Computed values

Q: What does r2SCAN give for K2CaP4O12 in I-4?
A: The formation energy is -2.55 eV per atom.

Q: What does r2SCAN give for MnO2 in C2/m?
A: The volume is 14.7 Å³ per atom.
Experimentally, MnO2 (P42/mnm) has a volume of 9.25 Å³/atom (diffraction).

Task: estimate the PBE result for UW4C4 in I4/m.
Answer: magnetic moment 0.12 μB per atom

Q: What does r2SCAN give for Fe2GeSi in P21?
A: The largest atomic moment is 1.80 μB, the magnetisation is 0.00 T, the size of the spin polarisation at Fermi level is 0.0 % and the lead of parallel spins over the best other order is -27 meV per magnetic atom.
When FeSi0.5Ge0.5 (alloy, P213) is measured, the saturation moment per atom is 0.1 μB (polycrystal, spontaneous moment).

Task: estimate the r2SCAN result for gamma-InSe in R3m.
Answer: density 5.23 g/cm³, energy above competing phases -61 meV/atom and cohesive energy 3.14 eV/atom
When it is measured, the density is 5.59 g/cm³ (rhombohedral).

Q: What does r2SCAN give for KFe5CrS7 in Cm?
A: The magnetic moment is 0.00 μB per atom.

Q: What does r2SCAN+U give for BaCoTeO6 in P6322?
A: The largest atomic moment is 0.96 μB, the magnetisation is 0.00 T and the lead of parallel spins over the best other order is -1 meV per magnetic atom.

Q: What does diffusion Monte Carlo on cohesion (with LDA's fixed nodes, against r2SCAN) give for LaScO3 in R3c?
A: The correction by diffusion Monte Carlo to the cohesive energy is 0.01 eV per atom.

Task: estimate the r2SCAN result for LaCoGeH in P4/nmm.
Answer: shear modulus 57 GPa and Young's modulus 141 GPa

Q: What does r2SCAN give for EuRh2P2 in I4/mmm?
A: The bulk modulus is 145 GPa.

Task: estimate the HSE06 result for alpha-MnSe.
Answer: calculated band gap 2.31 eV
In experiments on it, the band gap is 2.5 eV (NaCl type).

Q: What does r2SCAN+U give for FeO2 in P-31m?
A: The magnetic moment is 0.22 μB per atom.

Q: What does r2SCAN give for Ni2SnSb in P-6m2?
A: The volume is 17.0 Å³ per atom.

Task: estimate the r2SCAN result for Li4Pt2PbSi in P-4m2.
Answer: shear modulus 33 GPa and Young's modulus 88 GPa

Task: estimate the r2SCAN result for CaNiSb in P213.
Answer: volume 23.1 Å³ per atom

Q: What does r2SCAN give for Sc2(SO3)3 in P63/m?
A: The formation energy is -2.17 eV per atom.

Q: What does r2SCAN give for BeSiN2 in Cm?
A: The magnetic moment is 0.00 μB per atom.

Q: What does r2SCAN give for RbF2 in I4/mmm (remark: the magnetic order is undecided)?
A: The largest atomic moment is 0.48 μB, the magnetisation is 0.00 T and the lead of parallel spins over the best other order is 0.0 meV per magnetic atom.

Task: estimate the r2SCAN+U result for Li2NiMnO4 in P1.
Answer: calculated band gap 1.61 eV

Q: What does r2SCAN give for Lu2Ge2O7 in P41212?
A: The calculated least direct gap is 4.41 eV.

Q: What does r2SCAN give for LiIn3As2Se2 in P-4m2?
A: The volume is 27.4 Å³ per atom.

Q: What does PBEsol+DMFT at 600 K with a fixed double counting give for FeBe5 in F-43m (double counting: fixed, kelvin: 600)?
A: The magnetic ions' share of the states at the poorer edge of the gap by DMFT, taken as 0 if there is no gap or a wide band sets it is 0.0 %.

Task: estimate the r2SCAN result for ZrTiRh2 in Fm-3m.
Answer: formation energy -0.75 eV per atom

Q: What does r2SCAN give for KY5Ag4O10 in R-3m?
A: The volume is 16.4 Å³ per atom.

Task: estimate the r2SCAN linear response, Monte Carlo result for Fe2AlB2 in Cmmm (transition: Curie).
Answer: Curie temperature by linear response 564 K
In experiments on Fe2AlB2 (Cmmm), the Curie temperature is 280 K (from an Arrott plot, on a polycrystal).

Q: What does r2SCAN give for Cs2SnS2 in C2/m?
A: The volume is 42.1 Å³ per atom.

Q: What does r2SCAN give for YUS2 in R-3m?
A: The magnetic moment is 0.74 μB per atom.

Task: estimate the PBE result for MgNiAl2 in Cmcm.
Answer: magnetic moment 0.00 μB per atom

Task: estimate the PBE result for TmCu4In in F-43m.
Answer: volume 15.6 Å³ per atom

Q: What does r2SCAN give for Pt3Au in Pm-3m?
A: The density is 20.57 g/cm³, the energy above competing phases is 49 meV/atom, the cohesive energy is 5.07 eV/atom and the states at Fermi level is 0.85 per eV per atom.

Task: estimate the PBE result for AlB2-type YB2.
Answer: bulk modulus 165 GPa

Task: estimate the r2SCAN+rVV10 result for Ca3AlSb3 in Cmce (gap: HSE06, wavelength: 589, thickness: 500).
Answer: calculated Kane energy of the transition across the least direct gap 0.00 eV